Computed values

We ran r2SCAN meta-GGA on Sr4NiPtCu2P4 (Imm2, no. 44) (+1% biaxial strain in the (001) plane) (remark: without LO-TO splitting) and found that its highest-frequency Γ mode without LO–TO splitting is 320 cm^-1. We ran r2SCAN meta-GGA on Sc2CoIn (P4/mmm) and found that its cell parameter a is 3.278 Å, its cell length c is 7.105 Å, its volumetric mass density is 5.737 g/cm^3, its average nearest-neighbor distance is 2.846 Å, its distance from scandium to the closest atom in its first coordination shell is 2.764 Å and its longest center-to-vertex distance in the Sc coordination polyhedron is 3.278 Å. We ran rMS-RPBEl on LaLuV2O8 (lanthanum lutetium vanadium oxide) (I-4m2, no. 119) (+1% biaxial strain in the (001) plane, other dimensions held) and found that its strain energy is 1.504 meV atom⁻¹ and its mean in-plane stress σ∥ (positive = tensile) is 2.220 GPa. When cubic AuCaBi is calculated with GGA-PBEsol, the formation energy from the elements is -0.74 eV/atom. When HfCoNiSi3 (R3m) (at 2 GPa) is calculated with DFT-LDA, the computed E_gap is 0.00 eV. When spinel nickel germanate is calculated with r2SCAN+rVV10, the computed E_gap is 2.19 eV. In experiments on WN (P-6m2), the volume is 10.23 Å³/atom (diffraction). We ran r2SCAN meta-GGA on δ-tungsten mononitride and found that its volume per atom is 10.2 Å³/atom. We ran r2SCAN meta-GGA on BeAgVO4 (beryllium silver vanadium oxide) (I-4, no. 82) and found that its me* is 1.98 m0. We ran r2SCAN+rVV10 on ZrCo2P2 (zirconium cobalt phosphide) (P-3m1, no. 164) and found that its density of states within about 0.2 eV of the Fermi energy is 0.806 states/eV per atom. We ran GGA-PBEsol on Pb2ZnSnSe4 (lead zinc tin selenide) (P2/m, no. 10) and found that its formation energy from the elements is -0.43 eV/atom. When Cs2Rb2OBr2 (I4/mmm) is calculated with optB88-vdW, the incompressibility is 20 GPa. We ran SevenNet-0 (machine-learned potential) on Cd2Cu2SiGe (P-6m2, no. 187) (remark: doubtful: it relaxed to a cell whose proportions differ from the given one's by over 8%) and found that its lowest q = 0 optical phonon frequency ν_opt (minus sign if imaginary) is -80.48 cm^-1. We ran GGA-PBEsol on Sr2Sc2O5 (strontium scandium oxide) (C2/m, no. 12) and found that its computed E_gap is 3.58 eV. We ran HSE06 hybrid DFT on Ag2ZnSnS3Se (Cm, no. 8) and found that its volume per atom is 24.0 Å³/atom. When MgBeSe2 (magnesium beryllium selenide) (I-42d, no. 122) is calculated with SG4, the mh* (harmonic average over directions) is 0.447 m0, the G_VRH is 25.96 GPa, the VRH Young's modulus is 68.34 GPa, the elastic modulus C11 is 94.38 GPa, the elastic modulus C12 is 48.99 GPa and the elastic modulus C13 is 51.88 GPa. We ran PET-MAD-S 1.6 (machine-learned potential) on the Hf-Pd-Mg compound HfPd2Mg (P6_3/mmc, no. 194) and found that its formation energy from the elements is -0.65 eV/atom.